First-principles data

LDA run on Sr5Ag (P4/mmm), -1% biaxial strain in the (100) plane finished: cell volume per atom = 39 Å³/atom
MS1 run on CdTe2O5 (C2/c) finished: cell volume per atom = 16 Å³/atom
EAM (force field) run on intermetallic ZrTiTa12W2 (#202), +2% uniaxial strain along [110] finished: cell volume per atom = 19 Å³/atom
r²SCAN run on Li2 Se1 Ta2 Te3 (#156), at 2 GPa finished: cell volume per atom = 21 Å³/atom
HSE06 run on Ge3 O12 Si1 Zn4 (#8) finished: cell volume per atom = 14 Å³/atom
PET-OMat-S (machine-learned potential) run on strontium lanthanum platinum phosphide (SrLaPt2P2) (#164), +1% biaxial strain in the (0001) plane finished: cell volume per atom = 22 Å³/atom
PBEsol run on palladium oxide (Pd3O8) (#148) finished: cell volume per atom = 11 Å³/atom
r²SCAN run on hexagonal MoP, +2% biaxial strain in the (11-20) plane finished: cell volume per atom = 15 Å³/atom; vs lab value: unstrained MoP (P-6m2): volume 14.35 Å³/atom (diffraction)
PBEsol run on FeCoB2 (Amm2), +2% biaxial strain in the (100) plane finished: cell volume per atom = 8 Å³/atom
PBEsol run on Cr2NiGe (P4/mmm) finished: cell volume per atom = 12 Å³/atom
PET-OMat-S (machine-learned potential) run on magnesium silver aluminum selenide (MgAgAlSe3) (#8), -3% uniaxial strain along [010] finished: cell volume per atom = 26 Å³/atom
AM05 run on zirconium platinum ruthenium silicide (Zr2PtRu3Si4) (#115) finished: cell volume per atom = 15 Å³/atom
r2SCAN+rVV10 run on monoclinic CBr4 (#15), at 8 GPa finished: cell volume per atom = 22 Å³/atom; vs lab value: CBr4 (C2/c) at ambient pressure: volume 31.88 Å³/atom (diffraction)
PBEsol run on intermetallic InAu2Bi (#59) finished: cell volume per atom = 23 Å³/atom
rVV10 run on C5H8F4N2O (#15), at 1 GPa finished: cell volume per atom = 8 Å³/atom; vs lab value: C5H8F4N2O (C2/c) at ambient pressure: volume 9.04 Å³/atom (93 K, diffraction)
HSE06 run on As1 N5 Sc6 (#157), +0.5% biaxial strain in the (0001) plane finished: cell volume per atom = 16 Å³/atom